Calculations on MgB2O4 (magnesium metaborate) (P21, no. 4) with DFT (r2SCAN) yield a bulk modulus of 177 GPa.
Calculations on a (21-31)-oriented surface of Pt5Ba (P6/mmm, no. 191) with DFT (r2SCAN) yield a surface energy of 1.50 J/m².
With DFT (r2SCAN), we obtain for Ni2CoSc2Si (Cmcm, no. 63) a calculated band gap of 0.00 eV.
With DFT (r2SCAN), we obtain for a (120)-oriented surface of BiCs3S4 (Pnma, no. 62) a surface energy of 0.17 J/m².
Calculations on SiB31P32 (P-43m, no. 215) with r²SCAN+rVV10 yield a volume of 11.8 Å³ per atom.
In experiments on WO3 (P21/c), the volume is 13.22 Å³/atom (diffraction). Calculations on WO3 (tungsten trioxide) (Pnma, no. 62) with r²SCAN+U yield a volume of 12.9 Å³ per atom.
Calculations on a (10-11)-oriented surface of Mo6LaTe8 (R-3, no. 148) with DFT (r2SCAN) yield a surface energy of 0.38 J/m².
With hybrid DFT (HSE06), we obtain for AgCuSiS3 (Cc) a calculated least direct gap of 2.29 eV, a calculated band gap with spin-orbit coupling of 2.28 eV, a density of 4.18 g/cm³ and an energy above competing phases of 16 meV/atom.
With DFT (r2SCAN), we obtain for Cu5Li2Na3O6F2 (P21/m, no. 11) (remark: the magnetic order is undecided) a net moment of 0.11 μB per atom.
Experimentally, Ni3Si2 (Cmc21) has a Young's modulus of 166.77 GPa. With DFT (r2SCAN), we obtain for Ni3Si2 (R-3m, no. 166) a shear modulus of 94 GPa and a Young's modulus of 241 GPa.
With DFT (r2SCAN), we obtain for the (0001) surface of Th3CO4 (R-3m) a surface energy of 0.82 J/m².
In experiments on KGaO2 (Pbca), the volume is 15.07 Å³/atom (diffraction). With DFT (r2SCAN), we obtain for KGaO2 (potassium metagallate) (Pbca, no. 61) a volume of 15.0 Å³ per atom.
With DFT (r2SCAN), we obtain for Rh4FeMn2Sb (I41/amd, no. 141) an energy of formation of -0.43 eV per atom.
With r²SCAN+DMFT at 600 K with no U on the anions, paramagnetic, from the conductivity under 0.5 eV, we obtain for Ru3Pt2ZnO12 (Cmmm, no. 65) (double counting: following, kelvin: 600, wavelength: 633) a plasma energy of the conductivity under 0.5 eV by DMFT of 2.79 eV.
Calculations on VMgO3 (P-1, no. 2) with hybrid DFT (HSE06) yield a calculated band gap of 3.01 eV.
Calculations on NiAl6TiO12 (R3) with DFT (r2SCAN) (remark: the magnetic order is undecided) yield a net moment of 0.10 μB per atom.
With hybrid DFT (HSE06), we obtain for MoK3O5 (R-3m, no. 166) a calculated band gap of 2.63 eV.
Calculations on Ca3V12O29(BO3) (P1) with hybrid DFT (HSE06) yield a calculated band gap of 1.93 eV.
With r²SCAN+U, we obtain for V2Mg2Rb3CsF12 (P63/mmc, no. 194) a volume of 15.7 Å³ per atom.
With hybrid DFT (HSE06), we obtain for Zn2BeSi3As6 (Fdd2, no. 43) a calculated least direct gap of 1.68 eV.
With DFT (r2SCAN), we obtain for W5TiGe2 (Pmma, no. 51) a density of 14.80 g/cm³, an energy above competing phases of 139 meV/atom, a cohesive energy of 6.57 eV/atom and a states at Fermi level of 0.44 per eV per atom.
Calculations on BeRb2GeTe2Se2 (C2/c, no. 15) with hybrid DFT (HSE06) yield a calculated least direct gap of 2.08 eV.
Calculations on a (101)-oriented surface of GaNbSi (Cmcm, no. 63) with DFT (r2SCAN) yield a work function of 4.27 eV.
Calculations on Ti13S24 (P-1, no. 2) with DFT (r2SCAN) yield a bulk modulus of 46 GPa.